Crystal & Symmetry & Case & measured & Theory & Remark & Result \\
\hline
PbHf$_3$C$_2$ & P6$_3$/mmc & - & - & PET-MAD-S 1.6 (machine-learned potential) & - & volume 16.0 Å³ per atom \\
Mg$_2$Pb$_3$S$_5$ & C2/m & - & - & N12 & - & electron effective mass 0.27 electron masses \\
Co$_2$Fe$_7$ & P$\bar{3}$m1 & - & - & HSEsol & - & density of states within about 0.2 eV of the Fermi level 0.258 states/eV per atom; spin polarisation near the Fermi level -32.33 %; largest spin moment on one atom 2.907 μB \\
PdNa$_2$Cl$_6$ & R$\bar{3}$ & - & - & r2SCAN+D3(BJ) & - & electron effective mass 1.79 electron masses \\
tetragonal MnKF$_3$ & I4/mcm & +3% uniaxial strain along [001] & unstrained MnKF3 (I4/mcm): a = 5.899, c = 8.38 Å (140 K, high-resolution time-of-flight neutron powder diffraction); unstrained MnKF3 (cubic perovskite, Pm-3m): density 3.409 g/cm³ (298 K, X-ray density) & DFT (PBEsol) & not the ground state & lattice constant a 5.806 Å; lattice constant c 8.669 Å; density 3.432 g/cm³; mean distance to the nearest neighbour 2.234 Å; shortest distance from F to its first shell of neighbours 2.085 Å; longest distance from F to its first shell of neighbours 2.167 Å \\
Sc$_2$OS$_2$ & P4/nmm & +3.6% biaxial strain in the (001) plane & - & HSEsol & - & calculated band gap 0.83 eV \\
ZnAl2SnN4 & Pm & -1% biaxial strain in the (001) plane & - & HSE06@PBE & - & calculated smallest direct gap 2.261 eV \\
Na2Ga2GeSn & P-6m2 & - & - & HSE06 hybrid DFT & - & formation energy -0.03 eV per atom \\